Computed values

Compound & Space group & Case & Method & Remark & Result & measured \\
\hline
monoclinic C14H24N2NiO15P4 & C2/c & ε_biax = -1% in the (001) plane & N12-SX & - & calculated band-gap energy 4.07 eV & - \\
rhombohedral Y4SrS5 & R-3m & - & PBEsol & doubtful & electronic density of states near the Fermi level (within about 0.2 eV) 0.348 states/eV per atom & - \\
USn3 & Pm-3m & - & MACE-MPA-0 (machine-learned potential) & not the ground state & volume per atom 25.2 Å^3/atom & volume 24.49 Å³/atom (diffraction) \\
cubic CuV3N & Pm-3m & at the lattice parameters of Co3CuN & PBEsol & - & electronic density of states near the Fermi level (within about 0.2 eV) 0.839 states/eV per atom; G_Hill 149.9 GPa; aggregate Young's modulus Y (VRH) 401.2 GPa; C11 711.4 GPa; C12 264.0 GPa; C44 114.1 GPa & - \\
tetragonal HfCdCu2Se4 & I-42m & uniaxial strain ε = -0.5% along [001] & HSE06 & - & lattice constant a 5.891 Å; c-axis length 11.39 Å; density 6.163 g/cm3; ⟨dNN⟩ 2.495 Å; min. Se–1NN distance 2.463 Å; distance from selenium to the furthest atom in its first coordination sphere 2.658 Å & - \\
tetragonal Sc2Ca2O5 & P4/mmm & - & rigid-ion Morse (force field) & - & softest optical mode frequency at q = 0 (negative if unstable) -105.1 cm^-1 & - \\
trigonal AlFeCu2O4 & P-3m1 & - & rigid-ion Morse (force field) & - & volume per atom 10.4 Å^3/atom & - \\
orthorhombic NiCo3Fe3 & Fmm2 & - & EAM (force field) & - & volume per atom 11.3 Å^3/atom & - \\
BaSCl & C2/m & - & HSE06 & - & volume per atom 30.6 Å^3/atom & - \\
orthorhombic Zr4Ca4O11 & Amm2 & - & r2SCAN & - & electron effective mass 0.76 mₑ & - \\
orthorhombic Ti3HfGe4 & Pmmm & shear strain of +2.25% between the [100] and [010] directions & LAK & - & electronic density of states near the Fermi level (within about 0.2 eV) 0.438 states/eV per atom & - \\
monoclinic In2Ni2Na & C2/m & - & PBEsol & - & softest optical mode frequency at q = 0 (negative if unstable) 100.7 cm^-1 & - \\
monoclinic RhVTi & P2/c & ε_biax = +1.5% in the (001) plane & r2SCAN+SOC & - & electronic density of states near the Fermi level (within about 0.4 eV) 0.991 states/eV per atom & - \\
cubic WCoSr2O6 & Fm-3m & +1.6% (001) biaxial strain, out-of-plane dimension fixed & PBEsol & - & net magnetic moment μ 0.30 μ_B/atom & - \\
HfNbCSn & P-3m1 & - & SOGGA & - & volume per atom 16.1 Å^3/atom & - \\
trigonal TiLiRbF6 & P312 & - & PET-MAD-S 1.6 (machine-learned potential) & - & volume per atom 15.8 Å^3/atom & - \\